Sr4Ba3O7 (Immm, orthorhombic), Pb at the Sr position (site 2 of 2), site fraction 1/8
functional: hybrid DFT (HSE06)
unit-cell parameter a: 3.771 Å
unit-cell edge length b: 5.319 Å
c: 26.57 Å
mean dopant–neighbour distance over the 6 closest atoms: 2.739 Å
volumetric strain based on volume per atom: 0.751 %

Al3CuNi3Pt (P4mm, tetragonal), Fe at the Pt position, site fraction 1/4
functional: DFT (r2SCAN)
unit-cell parameter a: 2.871 Å
c: 11.71 Å
mean dopant–neighbour distance over the 14 closest atoms: 2.733 Å
volumetric strain based on volume per atom: -0.613 %

Zn3HgCd3Te7 (R3m, rhombohedral), vanadium at the Zn position (site 1 of 3), site fraction 1/9
functional: DFT (r2SCAN)
unit-cell parameter a: 4.510 Å
c: 77.42 Å
mean dopant–neighbour distance over the 4 closest atoms: 2.770 Å
volumetric strain based on volume per atom: 0.466 %

In4Ga3P2As5 (Cm), Ge substituting for P (site 2 of 2), 1 in 6
functional: DFT (r2SCAN)
unit-cell parameter a: 7.185 Å
unit-cell edge length b: 4.147 Å
c: 23.96 Å
mean dopant–neighbour distance over the 4 closest atoms: 2.528 Å
volumetric strain based on volume per atom: 0.456 %

Ga2SrB2O7 (R32, rhombohedral)
functional: hybrid DFT (HSE06)
unit-cell parameter a: 4.939 Å
c: 25.02 Å

BaNb4O6 (Cmmm), Ta substituting for Nb (5-fold site), 1 in 12
functional: DFT (r2SCAN)
unit-cell parameter a: 5.924 Å
unit-cell edge length b: 5.926 Å
c: 8.218 Å
mean dopant–neighbour distance over the 5 closest atoms: 2.069 Å
volumetric strain based on volume per atom: -0.091 %

Cu2AgSbTe4 (I-42m, tetragonal)
functional: DFT (r2SCAN)
unit-cell parameter a: 6.220 Å
c: 12.22 Å

In2Ge2O7 (Fd-3m), Sc substituting for In, 1 in 8
functional: DFT (r2SCAN)
unit-cell parameter a: 9.724 Å
mean dopant–neighbour distance over the 2 closest atoms: 2.090 Å
volumetric strain based on volume per atom: -0.437 %

Sc7BCl12 (R-3, rhombohedral)
functional: DFT (r2SCAN)
unit-cell parameter a: 13.06 Å
c: 8.901 Å
experiment: a = 13.014, c = 8.899 Å (diffraction)

NiSc2 (Fd-3m, cubic), Co at the Ni position, site fraction 1/8
functional: DFT (r2SCAN)
unit-cell parameter a: 12.05 Å
mean dopant–neighbour distance over the 12 closest atoms: 2.858 Å
volumetric strain based on volume per atom: -0.415 %

SnZn2SiN4 (I-4, tetragonal), Fe at the Sn position, site fraction 1/5
functional: DFT (r2SCAN)
unit-cell parameter a: 4.556 Å
c: 8.920 Å
mean dopant–neighbour distance over the 4 closest atoms: 1.922 Å
volumetric strain based on volume per atom: -1.578 %

Y6AsN2S2 (C2/m, monoclinic), Sc at the Y position (site 1 of 2), site fraction 1/24
functional: DFT (r2SCAN)
unit-cell parameter a: 6.422 Å
unit-cell edge length b: 11.24 Å
c: 6.542 Å
mean dopant–neighbour distance over the 5 closest atoms: 2.565 Å
volumetric strain based on volume per atom: -0.732 %